Crystal & Space group & System & measured & Functional & Result \\
\hline
NaBiF2Cl2 & P4mm, no. 99 & Br at the Cl position (next to 4 Bi, 4 Cl, 4 F and 1 Na), 1/8 substitution & - & GGA-PBE & length of lattice vector a 4.045 angstrom; lattice constant c 6.813 angstrom; mean distance between the dopant and its 13 nearest neighbours 3.192 angstrom; atomic volume change ΔΩ/Ω0 1.364 % \\
ZrWC2 & - & (11-20) film, about 9 Å thick (on the ordered crystal's own axes) & - & GGA-PBEsol & length of lattice vector a 5.364 angstrom; b lattice parameter 5.391 angstrom; nearest-neighbor distance averaged over all atoms 2.133 angstrom; z_max − z_min of the atomic positions 7.960 angstrom \\
Al3BAs4 & P3m1, no. 156 & - & - & GGA-PBEsol & length of lattice vector a 3.840 angstrom; lattice constant c 12.86 angstrom; theoretical density 3.958 g/cc; nearest-neighbor distance averaged over all atoms 2.311 angstrom; mean nearest-neighbour (NN) distance of boron for a coordination number of 4 2.255 angstrom \\
face-centered cubic Pd & - & - & a = 3.891 Å, density 12 g/cm³ (cubic, 293 K) & r²SCAN & length of lattice vector a 3.908 angstrom; theoretical density 11.84 g/cc; nearest-neighbor distance averaged over all atoms 2.764 angstrom; shortest interatomic distance 2.764 angstrom \\